r²SCAN+rVV10 gives the (114) surface plane of thorium silicide (ThSi) in I4_1/amd, tetragonal a workfunction of 3.2 eV. r2SCAN predicts that zirconium molybdenum nitride (ZrMo3N6) in Pmn2_1, orthorhombic has a net magnetic moment μ of 0.0 μB/atom. r2SCAN gives sodium thorium molybdenum oxide (Na2ThMoO6) in Cmc2_1, orthorhombic a formation energy from the elements of -2.7 eV atom⁻¹. r2SCAN gives Cu24Al7Pb intermetallic in Fm-3m, cubic a net magnetic moment μ of 0.0 μB/atom. r²SCAN+U gives gamma-Fe2SiO4 a ρ of 4.82 g/cm^3 and a ΔE vs. competing phases of 16 meV atom⁻¹. Experiment gives it a density of 4.85 g/cm³ (spinel). r2SCAN predicts that FeCoPt2 in I4/mmm has a formation energy from the elements of -0.3 eV atom⁻¹. r2SCAN gives TlY7Sc8O32 in Cm, monoclinic a net magnetic moment μ of 0.0 μB/atom. r2SCAN gives Al4As3P in I-42m a volume of 22 Å³ per atom. HSE06 predicts that indium protactinium oxide (InPa3O8) in R-3m, rhombohedral has a calculated band gap E_g of 1.4 eV. r2SCAN predicts that lanthanum aluminum silicide (LaAl47Si16) in I4/mmm, tetragonal has a ρ of 3.06 g/cm^3, a ΔE vs. competing phases of 188 meV atom⁻¹, a cohesive energy E_c of 3.71 eV atom⁻¹ and a DOS(E_F) of 0.39 per eV per atom. r2SCAN gives aluminum tin sulfide (Al2SnS4) in I422, tetragonal a r2SCAN electronic dielectric constant of 7.13. r2SCAN gives Ta3Co2Ni4 intermetallic in I4/mmm, tetragonal a bulk modulus B_0 of 222 GPa. r²SCANh gives Ti7CaBa31SiN32 in P1, triclinic a volume of 21 Å³ per atom. r²SCAN+rVV10 gives zinc telluride (ZnTe2) in P-42_1m, tetragonal a volume of 31 Å³ per atom. r2SCAN gives neodymium tantalum oxide (NdTaO4) in P2_1, monoclinic a formation energy from the elements of -3.5 eV atom⁻¹. r2SCAN gives strontium neodymium gallium oxide (SrNdGaO4) in P4/nmm, tetragonal a bulk modulus B_0 of 138 GPa. r²SCAN+rVV10 predicts that ordered Mg0.75Cd0.25Te in P-43m, cubic has a volume of 34 Å³ per atom. r2SCAN predicts that nickel iridium antimonide (Ni11Ir24Sb) in Pmmm, orthorhombic has a volume of 13 Å³ per atom. RPBE gives the (110) surface plane of L21 ZnNi2Ge a DFT (RPBE) adsorption energy for H* of -0.21 eV, a DFT (RPBE) adsorption energy for S* of -1.16 eV and a ΔE_H* − ΔE_S* (RPBE) of 0.95 eV. r²SCAN+rVV10 predicts that Bi2LaCa2OSe5 in P3m1, trigonal has a volume of 26 Å³ per atom. r2SCAN gives YFe2Ga2B in P4/mmm (elements: metals) a lowest antisite pair formation energy of 2.15 eV. r²SCAN+rVV10 gives high-temperature monoclinic BiPO4 a formation energy from the elements of -2.1 eV atom⁻¹. Experiment gives BiPO4 (monoclinic, P21/c) a formation enthalpy of -1173 kJ/mol. B3LYP gives ordered CdSiAs1.5P0.5 in C2, monoclinic a calculated minimum direct band gap of 1.62 eV, a ρ of 4.59 g/cm^3 and a ΔE vs. competing phases of 4 meV atom⁻¹. r2SCAN gives the (10-10) surface plane of TaIr7 intermetallic in P-6m2, hexagonal a surface formation energy of 2.8 J/m². HSE06 gives strontium tin oxide (Sr2SnO4) in Cmce, orthorhombic a calculated band gap E_g of 4.6 eV. As measured, it has an optical gap of 4.6 eV (roughly, at an unstated temperature, by optical absorption). r²SCAN+rVV10 predicts that RuAsSe in P2_1/c, monoclinic has a net magnetic moment μ of 0.0 μB/atom. r2SCAN gives ordered MgHf0.5Zr2Ti0.5N4 in I4/mmm, tetragonal a net magnetic moment μ of 0.0 μB/atom. HSE06 predicts that strontium copper hydride (Sr2CuH5) in Ama2, orthorhombic has a calculated minimum direct band gap of 3.67 eV and a bandgap calculated with spin–orbit coupling (SOC) of 2.90 eV. HSE06 gives BeZnAsN3 in Cc, monoclinic a formation energy from the elements of -0.3 eV atom⁻¹. r²SCAN+rVV10 gives GaZn4Ni4LiGe2 in Imma, orthorhombic a net magnetic moment μ of 0.0 μB/atom. r2SCAN gives Na2MnPt3 intermetallic in R-3m, rhombohedral a formation energy from the elements of -0.5 eV atom⁻¹. r2SCAN gives the (111) surface plane of bixbyite La2O3 a valence band maximum below the vacuum level of 4.9 eV.